{"formula": "monoclinic Tb2W2Si2C", "sg": "C2/m, No. 12", "case": "species: N2", "xc": "r2SCAN", "exothermicity of the N2 uptake reaction [eV per molecule]": 4.73, "first-step gravimetric N2 capacity [%]": 3.7}
{"formula": "hexagonal Li3OI", "sg": "P6_3/mmc, No. 194", "xc": "r²SCAN+rVV10", "volume per atom [Å³/atom]": 18}
{"formula": "HgBe2F6", "sg": "C2/c", "xc": "r²SCAN+rVV10, averaged at 300 K", "direction-averaged hole mass [mₑ]": 9.93}
{"formula": "GeO2, doped with 10^15.3 cm⁻³ Al and 10^17.8 cm⁻³ Si, grown at 950 °C with anion share 1 and 10^0 bar of hydrogen", "xc": "Our DFT code (r²SCAN)", "remark": "hydrogen from H2 or its compound with the anion, whichever gives it the lower chemical potential", "Fermi level position at room temperature [eV]": 0.257, "acceptor level EA [eV]": 0.112, "decimal logarithm of the compensation charge density in cm⁻³": 12.62, "log10 concentration at the solubility limit (at./cm³)": 20.38, "supersaturation (μ − μ_sat) [eV]": -0.184}
{"formula": "cubic Ca3AsN", "sg": "Im-3, No. 204", "xc": "PBEsol", "volume per atom [Å³/atom]": 21, "experimental value": "Ca3AsN (Pnma): volume 21.45 Å³/atom (diffraction)"}
{"formula": "hexagonal GdCu2", "sg": "P6/mmm, No. 191", "xc": "r2SCAN", "ρ [g/cc]": 8.50, "ΔE vs. competing phases [meV per atom]": 7, "cohesive energy of the solid [eV/atom]": 4.13, "electronic DOS g(EF) [per eV per atom]": 0.47}
{"formula": "rhombohedral UWO6", "sg": "R-3, No. 148", "xc": "r²SCAN+D4", "net spin moment [Bohr magnetons per atom]": 0.0}
{"formula": "monoclinic AlMoReO8", "sg": "P2_1/m, No. 11", "xc": "r2SCAN", "volume per atom [Å³/atom]": 14}
{"formula": "NV⁻ in diamond with back Si at (+0.1, +0.1, 0)% strain, 0.53% ¹³C and 10% ²⁹Si", "xc": "r²SCAN hyperfine tensors", "number of nuclear memory qubits per defect": 0.302}
{"formula": "tetragonal YZrTi2Si2", "sg": "P4/nmm, No. 129", "xc": "PET-OMat, quasi-harmonic to first order, on a structure that the potential relaxed and DFT didn't", "MLIP-predicted c-axis CTE at room temperature [10⁻⁶/K]": 11.5}
{"formula": "Tl2MoS4", "sg": "I-42m", "xc": "HSE06", "calculated direct band gap [eV]": 2.26}
{"formula": "triclinic Tl2ZnSe4", "sg": "P1, No. 1", "xc": "vdW-DF-cx", "calculated band gap [eV]": 0.6}
{"formula": "cubic NaLiPtGa", "sg": "F-43m, No. 216", "xc": "r²SCAN+rVV10", "net spin moment [Bohr magnetons per atom]": 0.0}
{"formula": "trigonal Mg2(CN2)Cl2", "sg": "P-3m1, No. 164", "xc": "G0W0@r²SCAN", "smallest vertical quasi-particle gap at the G₀W₀ level with an r²SCAN reference [eV]": 6.73, "r2SCAN-based G0W0 direct–fundamental gap difference [eV]": 0.03}
{"formula": "rhombohedral ZnHfF6", "sg": "R-3, No. 148", "xc": "r²SCAN+rVV10", "enthalpy of formation [eV/atom]": -3.5}
{"formula": "threefold-coordinated oxygen vacancy adjacent to Mg in HfO2 at Δμ(O) = −2 eV", "xc": "VASP (PBEsol, Makov-Payne)", "thermal trap depth of the first electron [eV]": 0.669, "effective correlation energy U_eff [eV]": 0.572, "binding energy Eb [eV]": 1.79}
{"formula": "orthorhombic molybdenum diarsenide", "sg": "Cmc2_1, No. 36", "xc": "r2SCAN", "enthalpy of formation [eV/atom]": -0.2}
{"formula": "Zr4Si3Te5", "sg": "P-42m", "xc": "r²SCAN+D4", "volume per atom [Å³/atom]": 24}
{"formula": "monoclinic LiSi11BO24", "sg": "C2, No. 5", "xc": "r2SCAN", "enthalpy of formation [eV/atom]": -3.0}
{"formula": "CsCl-type LaIn(111) surface", "sg": "Pm-3m, No. 221", "xc": "r2SCAN", "surface formation energy [J m-2]": 0.9}
{"formula": "orthorhombic Nb3Co4As4", "sg": "Cmm2, No. 35", "xc": "r2SCAN", "calculated band gap [eV]": 0.1}
{"formula": "BaTiF6", "sg": "R-3m", "xc": "r2SCAN", "ion-clamped dielectric constant (r²SCAN)": 2.53}
{"formula": "orthorhombic cadmium selenate", "sg": "Cmcm, No. 63", "xc": "r2SCAN", "volume per atom [Å³/atom]": 13}
{"formula": "cubic MgRhIn2", "sg": "Fm-3m, No. 225", "xc": "BEEF-vdW", "enthalpy of formation [eV/atom]": -0.2}